Calculations on Ag₄CuMg₅ (space group P4/mmm, No. 123) with PET-OMat-S (machine-learned potential) yield a lowest optical-branch frequency at the BZ center (negative for an imaginary mode) of 52.78 cm^-1.
With LDA, we obtain for the (112̄0) AgCo₂Ru surface (space group P3m1, No. 156) (film thickness 7.9 Å) (remark: doubtful: it includes the strain energy of another functional's geometry) a γ_surf of 2.6 J m⁻².
Calculations on the (110) Ag₃Y₄Zn surface (space group P4/mmm, No. 123) (film thickness 12.6 Å) with r²SCAN+D3(BJ) (remark: doubtful: it includes the strain energy of another functional's geometry) yield a γ_surf of 1.3 J m⁻².
With r²SCAN, we obtain for CN₆NbW₆ (space group P3m1, No. 156) a N(E) within ~0.4 eV of E_F of 0.419 states/eV per atom.
Calculations on Ba2RhNi (space group R3m) with PBEsol yield a N(E) within ~0.2 eV of E_F of 0.610 states/eV per atom, an average v_F of 2.591 10⁵ m/s, a degree of spin polarisation around E_F of 7.40 % and a maximum spin magnetic moment on a single atom of 0.052 μB.
With HSE06, we obtain for the (101̄0) Ag₂Cl₆MnPb surface (space group R3̄, No. 148) (film thickness 7.7 Å) an electron affinity (EA) of 3.2 eV.
With r²SCAN, we obtain for a neutral B vacancy in Ga4BP5 (space group R3m) (40-atom cell) a max. displacement of host atoms of 0.451 Å.
With r²SCAN, we obtain for Na₂O₃Ti (space group C2/c, No. 15) a mean atomic volume of 13 Å3/atom.
Calculations on the (100) surface of Al2MnWO8 (space group Cmmm) (9.3 Å film) with PBEsol yield a magnetic moment per atom of 0.2 μB per atom.
Calculations on B₂Ba₂CoO₆ (space group C2/m, No. 12) with PBEsol (remark: not the ground state) yield a maximum spin magnetic moment on a single atom of 2.548 μB.
With r²SCAN, we obtain for MgHgZn2Te4 (space group P3m1) a conduction-band effective mass of 0.10 m₀.
With BLYP, we obtain for Ag₃Co₄Ir (space group P3m1, No. 156) a magnetic moment per atom of 0.9 μB per atom.
Calculations on the (010) S₃SnZr surface (space group Pnma, No. 62) (film thickness 3.7 Å) with r²SCAN+D3(BJ) yield a theoretical VBM–CBM gap of 2.2 eV. Experiment gives bulk S3SnZr (Pnma) a band gap of 1.16 eV (powder, optical measurement).
Calculations on the Sc_Mo defect in Ba₂MoNbO₆ (space group Fm3̄m, No. 225) (1 out of 4) with HSE06 yield a N(E) within ~0.4 eV of E_F of 0.005 states/eV per atom, a M_tot per cell of 9 μB and a maximum spin magnetic moment on a single atom of 1.835 μB.
With HSE06, we obtain for the (11-20) surface of KScSe2 (space group R-3m) (3.9 Å film) a theoretical smallest direct gap of 3.370 eV.
Calculations on Mg2Hg4S2TeSe3 (space group P1) with PBEsol yield a transverse elastic wave velocity in the polycrystal of 1.505 km/s and a θ_D from elastic constants of 167.1 K.
With PBEsol, we obtain for the V_Cr× defect in CrNb₅ (space group Cmmm, No. 65) (Cr-rich limit, 24-atom supercell) a defect formation energy of 2.2 eV.
Calculations on a two-dimensional crystal of ISY (space group Pmmn, No. 59) (2 layers thick) with mTASK yield a valence band maximum below the vacuum level of 7.2 eV.
Calculations on the (001) GePdZr surface (space group Pnma, No. 62) (film thickness 3.8 Å) with r²SCAN+D3(BJ)-ATM yield a γ_surf of 2.2 J m⁻².
Calculations on Ga₃NbTi₄ (space group I4/mcm, No. 140) with r²SCAN yield a mean atomic volume of 16 Å3/atom.
With PBEsol, we obtain for the (101̄0) InLa₃Ru surface (space group P6₃/mmc, No. 194) (film thickness 13.0 Å) a WF of 3.0 eV.
Calculations on S₃SeZr₂ (space group C2/m, No. 12) with r²SCAN+D3(BJ) (remark: doubtful) yield a conduction-band effective mass of 0.49 m₀.
With HSE06, we obtain for the Cd_Ti defect in geikielite (magnesium titanate) (space group R3̄, No. 148) (with 12.5% cadmium) a theoretical max. energy gap near E_F of 3.356 eV, a theoretical energy of the lowest unoccupied state relative to the highest occupied state of 1.701 eV, a M_tot per cell of 2 μB and a maximum spin magnetic moment on a single atom of 0.457 μB. As measured, undoped MgTiO3 (geikielite, R-3) has a band gap of 3.7 eV.
Calculations on Sb substituting for Ge in Zr2TiGeO8 (space group P2) (1 in 4) with r²SCAN yield a theoretical max. energy gap near E_F of 3.093 eV and a theoretical energy of the lowest unoccupied state relative to the highest occupied state of 0.358 eV.
Calculations on Mo₃Si₂V₃ (space group R32, No. 155) with r²SCAN yield an a-axis lattice constant of 6.753 Å and a lattice constant c of 8.271 Å.
Calculations on the (010) AgCaGe₂ surface (space group P2₁/m, No. 11) (film thickness 8.5 Å) with LDA yield a N(E) within ~0.2 eV of E_F of 0.435 states/eV per atom.
Calculations on the Si_Ge defect (site 2 of 3) in Ge₄LaRh₂Y (space group C2/m, No. 12) (1 out of 16) with r²SCAN (remark: doubtful: a label or description may not fit the structure that was computed) yield an a-axis lattice constant of 16.66 Å.
With PBEsol, we obtain for Cd₂HgS₅Zn₂ (space group Cm, No. 8) a theoretical smallest direct gap of 0.882 eV.
With PET-OMat-S (machine-learned potential), we obtain for the Fe_Al defect in Al₄IrSi₂Y (space group P4/mmm, No. 123) (1 out of 16) a substitution energy of 0.5 eV.
Calculations on Pb substituting for Al in FePd6Al (space group P4/mmm) (1 in 4) with r²SCAN yield a N(E) within ~0.4 eV of E_F of 0.673 states/eV per atom, a degree of spin polarisation around E_F of -19.45 %, a M_tot per cell of 18.54 μB and a maximum spin magnetic moment on a single atom of 3.604 μB.
Calculations on C₂Nb₄PSn (space group P6̄m2, No. 187) with SevenNet-l3i5 (machine-learned potential) yield a mean atomic volume of 15 Å3/atom.
With PBEsol, we obtain for Ba substituting for K in KGeTe3 (space group P-1) (1 in 6) a substitution energy of -1.4 eV.